Simulation summary

DFT (PBE) gives CaAl2C2 in P-3m1 a mh* (harmonic average over directions) of 0.475 m_0.
DFT (PBEsol) gives Pb2CdS2Se in P-3m1 a cell volume per atom of 24.4 A^3/atom.
As measured, unstrained In (body-centered tetragonal, I4/mmm) has a resistivity of 8 μΩ cm (273 K). DFT (PBEsol) predicts that In in I4/mmm (+1.5% biaxial strain in the (110) plane, other dimensions held) has an electrical resistivity at 300 K of 9.1 μΩ cm.
DFT (PBEsol) predicts that delafossite silver indium oxide in R-3m (biaxially strained by +2.4% in the (0001) plane) has a lowest zone-center optical phonon frequency (negative if imaginary) of 86.33 cm⁻¹, a lattice thermal conductivity at room temperature, averaged over x, y and z of 16.51 W/(m K), a κL perpendicular to c at room temperature of 13.83 W/(m K), a phonon thermal conductivity along the c-axis at room temperature of 21.86 W/(m K) and a mean κ_lat of the monoisotopic crystal at room temperature of 16.59 W/(m K).
PET-OMat-S+D3(BJ) (machine-learned potential) gives ordered Ga0.5Al0.5P in P3m1 (biaxially strained by -2% in the (0001) plane) a cell volume per atom of 19.6 A^3/atom.
DFT (PBEsol) predicts that fluorite-type lanthanum dihydride (remark: without LO-TO splitting) has a highest phonon wavenumber at q = 0 (without LO–TO splitting) of 963 cm⁻¹.
In the lab, TiS2 (hexagonal, P-3m1) shows a formation enthalpy of -407.1 kJ/mol (298 K). DFT (PBEsol) predicts that titanium disulfide in I41/amd has a heat of formation of -1.21 eV/atom.
DFT (PBEsol) predicts that ordered HgS0.5Te0.5 in P3m1 has a density of 7.771 g cm⁻³, an average nearest-neighbor distance of 2.618 angstrom, a unit-cell parameter a of 4.381 angstrom, a lattice parameter c of 7.210 angstrom and an average of the 4 shortest interatomic distances from the Hg site of 2.695 angstrom.
DFT (PBE) gives ordered Mg0.5Zn0.5Se in P3m1 a mh* (harmonic average over directions) of 0.344 m_0.
DFT (PBEsol) gives HfNiGe in F-43m an electron effective mass m* of 0.60 m_0.
LDA (VWN) gives CaZn2P2 in P-3m1 (-1% axial strain in the [0001] direction) a mh* (harmonic average over directions) of 0.215 m_0.
RPBE gives BaAlGe in P-6m2 a D(E) averaged from about 0.2 eV below to about 0.2 eV above EF of 0.535 states/eV per atom and a mean carrier speed at the Fermi energy of 4.478 10⁵ m/s.
As measured, CsO4Cl (F-43m) has a volume of 21.01 Å³/atom (diffraction). r2SCAN meta-GGA predicts that cubic CsO4Cl in F-43m has a cell volume per atom of 20.3 A^3/atom.
mBJ predicts that normal spinel magnesium orthostannate in Fd-3m (remark: doubtful) has a mh* (harmonic average over directions) of 1.116 m_0.
Experimentally, Al0.5In0.5P (alloy, F-43m) has a smallest direct gap of 2.61 eV (film, 6e+17 carriers per cm³, p-type cladding layer in laser structure, photoreflectance). GW (G0W0 from LDA) gives InAlP2 in P-4m2 a theoretical direct band gap of 2.408 eV.
DFT (PBEsol) gives B2 MgY (uniaxially strained by +2.4% along [110], zero transverse strain) an electrical resistivity at 300 K of 46.3 μΩ cm.